Computed values

Within PET-OMat-S (machine-learned potential), the hexagonal close-packed Rh (10$\bar{1}$1) surface (film thickness 6.2 Å) is found to have a surface energy γ of 2.12 J/m².
In$_{3}$AlGa$_{2}$P$_{3}$As$_{3}$ in P31m, No. 157 was studied in GFN1-xTB (tight binding), where its cell volume per atom equals 24.1 Å^3/atom.
A bismuth substitutional on magnesium in MgF$_{2}$ in Imma, No. 74 (1 out of 8) was studied in GGA-PBE, where its unit cell dimension a equals 3.970 Å, its b equals 6.772 Å, its unit-cell edge length c equals 8.639 Å, its average distance from the dopant site to its 5 nearest neighbors equals 2.420 Å and its ΔV$_{atom}$/V$_{atom}$ equals 3.925 %.
The (110) surface of tetragonal SiS2 in I-42d (12.0 Å film) was studied in PBEsol+D3(BJ), where its theoretical band-gap energy equals 2.43 eV.
GeBiSbTe₄ in #8 was studied in rev-vdW-DF2, where its cell volume per atom equals 32.1 Å^3/atom.
Within MACE-MPA-0 (machine-learned potential), the corundum-type Ga$_{2}$O$_{3}$ (0001) surface (film thickness 13.4 Å) is found to have a surface energy γ of 0.99 J/m².
Within GGA-PBE, the hcp Ag (0001) surface (film thickness 21.1 Å) is found to have a theoretical band-gap energy of 0.00 eV. Measurements on bulk Ag (Fm-3m) find a band gap of 0 eV (a metal, no gap).
the NiTeSe (11$\bar{2}$0) surface in P3m1, No. 156 (film thickness 7.5 Å) was studied in WC, where its workfunction equals 4.76 eV.
Within optB86b-vdW, Sn$_{3}$SiGe$_{4}$ in R3, No. 146 (remark: doubtful: it includes the strain energy of another functional's geometry) is found to have an energy relative to the composition-weighted average of Sn$_{3}$Ge$_{5}$ and Sn$_{3}$Si$_{5}$ in their R3 forms of -4.907 meV/atom.
Ga$_{2}$AlAs$_{2}$Sb in I$\bar{4}$m2, No. 119 was studied in PET-OMAD-S (machine-learned potential), where its elastic stiffness coefficient c$_{44}$ equals 44.04 GPa, its ν$_{VRH}$ equals 0.261, its Vickers hardness H$_{V}$ from an empirical formula equals 5.013 GPa, its isotropic aggregate V$_{P}$ equals 4.563 km/s, its polycrystalline transverse sound velocity equals 2.597 km/s and its Debye temperature from elastic constants equals 295.4 K.
A phosphorus substitutional on germanium in Si$_{7}$Ge in Cm, No. 8 (1 out of 4) was studied in GGA-PBE, where its substitutional energy equals 0.12 eV.
An arsenic substitutional on carbon in Si$_{2}$CGe in P3m1, No. 156 (1 out of 9) was studied in MACE-MPA-0 (machine-learned potential), where its substitutional energy equals -0.16 eV.